Computed values

1. ZrNiGe2(100) (space group Pmn21), slab thickness = 3.9 Å: PBEsol density of states within about 0.2 eV of the Fermi energy 0.638 states/eV per atom
2. TiMoS4 (space group P-6m2), Sb substitutional on S (next to 3 Mo), 1/16 substitution: r2SCAN+D3(BJ) density of states within about 0.4 eV of the Fermi energy 0.415 states/eV per atom
3. NbNiSi (space group F-43m): PBEsol (remark: doubtful) density of states within about 0.4 eV of the Fermi energy 0.855 states/eV per atom
4. Sn2S2SeTe, sheet: PBE lattice parameter a 3.835 angstrom, lattice constant b 6.681 angstrom, ⟨dNN⟩ 2.699 angstrom, geometric thickness (center to center of the outermost atoms) 3.335 angstrom, average distance between Sn and its 6 nearest neighbours 2.735 angstrom
5. Hf2Si2PI (space group P4mm): PBE density of states within about 0.4 eV of the Fermi energy 0.249 states/eV per atom
6. vanadium monocarbide (VC), (001) film, ca. 8 Å thick: PBE work function Φ 4.19 eV
7. ZnAl6SiN8 (space group Pm): HSE06@PBE calculated largest gap near EF 4.834 eV, calculated HOMO-LUMO energy gap ΔEHL 4.834 eV
8. AuAg(11-20) (space group R-3m), slab thickness = 7.2 Å: EAM (force field) surface energy 1.14 J m-2
9. alpha-GeSe (space group Pnma), sheet, 2 layers: rSCAN ionization energy 4.74 eV [experiment: GeSe (orthorhombic (GeS-type, Pnma)): ionisation energy 5.47 eV (photoemission)]
10. lanthanum tritelluride (LaTe3), neutral Te vacancy (4-fold site) in a sheet, 32-atom simulation cell: PBEsol work function Φ 5.43 eV
11. Au4Ag (space group P-1): PET-OMat-S (machine-learned potential) average volume per atom 17.9 Å³ per atom
12. Ga3SeS2 (space group C2/m), sheet, 3 ML: PBE+D3(BJ) cleavage energy Ecl 0.30 J m-2
13. ferroelectric orthorhombic zirconium oxide(100), slab thickness = 7.9 Å: PBE E_vac − E_CBM 3.59 eV [experiment: ZrO2 (phase not stated): electron affinity 2.5 eV]
14. Pb2SeTe(110) (space group P4mm), slab thickness = 12.7 Å: PBEsol E_vac − E_CBM 3.94 eV
15. Ta2NbN3 (space group Imm2): r2SCAN density of states within about 0.4 eV of the Fermi energy 0.103 states/eV per atom
16. CoAg (space group R-3m), (11-20) surface, 8.0 Å film: SevenNet-l3i5 (machine-learned potential) surface energy 1.20 J m-2
17. L12 Fe3Ge(111), slab thickness = 8.3 Å: PBEsol calculated Eg 0.00 eV
18. GaAlO3 (space group R3c), (11-20) surface, 9.9 Å film: HSE06@PBE ionization energy 8.41 eV
19. Hf2TiN2 (space group P2/m): PBEsol crystallographic density Dx 11.22 g/cm³, ⟨dNN⟩ 2.165 angstrom, lattice parameter a 5.413 angstrom, lattice constant b 3.140 angstrom, c-axis lattice parameter 7.719 angstrom, interaxial angle β in the conventional cell 102.4 °
20. Co2Cu2Al (space group I4/mmm): PET-OMat-S (machine-learned potential) isotropic shear modulus μ (Hill approximation) 54.62 GPa, modulus of elasticity (Hill average) 147.0 GPa, stiffness matrix element C11 194.9 GPa, stiffness matrix element C12 139.1 GPa, stiffness matrix element C13 151.9 GPa, stiffness matrix element C33 160.8 GPa
21. ZrNbS3Te (space group P3m1), Sc substitutional on Zr, 1/4 substitution: rev-vdW-DF2 (remark: doubtful: it includes the strain energy of another functional's geometry) substitutional energy -0.44 eV
22. CdZnSSe (space group P3m1), Ga substitutional on Zn, 1/9 substitution: HSE06 (remark: doubtful) net magnetic moment of the simulation cell (spin only) 1 μB
23. Mn2SSe (space group R-3m), neutral interstitial S, 28-atom simulation cell: PBEsol maximum host-atom displacement Δr_max 0.988 angstrom
24. α-cristobalite silicon dioxide(001) (space group P41212), slab thickness = 5.3 Å: HSE06@PBE calculated Eg 5.25 eV [experiment: bulk SiO2 (quartz, P3121): band gap 9.0 eV (approximate)]
25. monoclinic lanthanum disulphide, Sb substitutional on S (next to 5 La), 1/16 substitution: HSE06 calculated largest gap near EF 0.852 eV, calculated HOMO-LUMO energy gap ΔEHL 0.852 eV, net magnetic moment of the simulation cell (spin only) 0.999 μB, highest spin magnetic moment among all atomic sites 0.317 μB
26. WZ indium(III) phosphide(10-10), slab thickness = 14.4 Å: HSE06 E_vac − E_CBM 3.80 eV [experiment: InP (zincblende, F-43m): electron affinity 4.5 eV (298 K)]
27. SnSiGe2(100) (space group C2/m), film thickness: 20.5 Å, termination: H: HSE06 ionization energy 4.64 eV
28. orthorhombic nickel monogermanide(001) (space group Pnma), slab thickness = 11.5 Å: revPBE (remark: doubtful: it includes the strain energy of another functional's geometry) surface energy 1.26 J m-2
29. Cs5KZnSe4 (space group Cc): PBE conduction-band effective mass 0.30 m0
30. indium sulphide (In2S3) (space group R-3m), sheet, 3 ML: LDA ionization energy 6.67 eV
31. Al5P4As (space group Imm2): PET-OMAD-S (machine-learned potential) formation enthalpy -0.54 eV per atom
32. Li2MgSi (space group P-43m), neutral Mg vacancy (next to 8 Li, 2 Mg and 4 Si), supercell size: 32 atoms, reference: pure elements: r2SCAN (remark: doubtful: it includes the strain energy of another functional's geometry) formation energy 0.56 eV